Calculated properties

- LaThZn2 (space group P4/mmm): r2SCAN meta-GGA atomic volume 25.4 Å³ per atom
- MgPdSc (space group P-62m): r2SCAN meta-GGA atomic volume 19.2 Å³ per atom
- Li2Pb (space group I4/mmm): r2SCAN meta-GGA atomic volume 19.8 Å³ per atom
- B4MoV2 (space group Immm): DFT (PBE) atomic volume 8.9 Å³ per atom
- Pt3S8Ta2 (space group Pbam): r2SCAN meta-GGA atomic volume 20.7 Å³ per atom
- roquesite (copper indium sulfide): r2SCAN meta-GGA atomic volume 21.2 Å³ per atom; vs experiment: volume = 21.20 Å³/atom (diffraction)
- Ba3Ge3Sr2 (space group Ima2): DFT (PBE) atomic volume 36.4 Å³ per atom
- Cl2Li5N (space group R-3m): r2SCAN meta-GGA atomic volume 13.5 Å³ per atom
- Sr2Ti2O5 (space group P42/mmc): r2SCAN meta-GGA atomic volume 13.3 Å³ per atom
- PbPt5Sn (space group P4/mmm): r2SCAN meta-GGA atomic volume 18.0 Å³ per atom
- RuSb (space group P6/mmm): r2SCAN meta-GGA atomic volume 19.4 Å³ per atom; vs experiment: RuSb (Pnma): volume = 18.15 Å³/atom (diffraction)
- CrB-type strontium monosilicide (space group Cmcm): r2SCAN meta-GGA atomic volume 27.7 Å³ per atom; vs experiment: volume = 27.64 Å³/atom (diffraction)